Calculated properties

Crystal  Symmetry  System  Functional  Mean atomic volume [A^3/atom]  lab value
chalcopyrite AgAlS2  I-42d  -  PBE  22  volume 20.80 Å³/atom (diffraction)
ordered Au2Ge1.5Si1.5  No. 187  -  PBEsol  19  -
NbAl2  No. 225  -  PBE  20  -
B6N5P  Cm  +1% biaxial strain in the (010) plane  MACE-MPA-0 (machine-learned potential)  7  -
HfNbC2  P4/mmm  -  PET-MAD-S 1.6 (machine-learned potential)  12  -
L21 Ni2MnSn  -  -  PBE  14  volume 13.85 Å³/atom (diffraction)
ZrTa2Nb2N5  No. 160  -  PET-OMat-S (machine-learned potential)  11  -
GeSc2Se2Te2  I-4m2  at 4 GPa  MACE-MPA-0 (machine-learned potential)  25  -
MgPb2S2Se  No. 156  -  LDA  29  -
FePtNi  No. 44  -  EAM (force field)  12  -
BaGe  No. 63  uniaxially strained by +1% along [001]  PBEsol  32  unstrained BaGe (Cmcm): volume 32.45 Å³/atom (diffraction)
SbS  No. 194  -  LDA  21  -
Lu6AuHg  Pm-3  -  PBE  26  -
MoWNi  No. 156  -  EAM (force field)  16  -
ordered Ga0.75Al0.25N  No. 156  biaxial ε∥ = +1.2%, (10-10) plane  PBEsol  11  -
Al3B5N8  No. 38  at 6 GPa  MACE-MPA-0+D3(BJ) (machine-learned potential)  9  -
Gd3AlS4Se2  No. 36  -  PBE+U  25  -
ordered SrZr0.5Ti0.5O3  No. 123  P4/mmm ordering, 67% unlike pairs  rigid-ion Morse (force field)  13  -
Cs2HgCl4  No. 4  biaxial ε∥ = +0.8%, (010) plane  PBEsol  36  unstrained Cs2HgCl4 (Pnma): volume 35.14 Å³/atom (diffraction)
fluorite-type CoSi2  No. 225  at 15 GPa  GFN1-xTB (tight binding)  13  CoSi2 (Fm-3m) at ambient pressure: volume 12.87 Å³/atom (diffraction)
W2CuPt  No. 25  -  r2SCAN  15  -
ordered Ta0.5Nb0.5P  No. 5  ordered Imm2 structure  PET-OMat-S (machine-learned potential)  16  -
La2PbHfO6  No. 148  at 2 GPa  MACE-MPA-0 (machine-learned potential)  16  -
LiCrTiO4  No. 74  biaxial ε∥ = +2.4%, (010) plane  MACE-MPA-0 (machine-learned potential)  11  -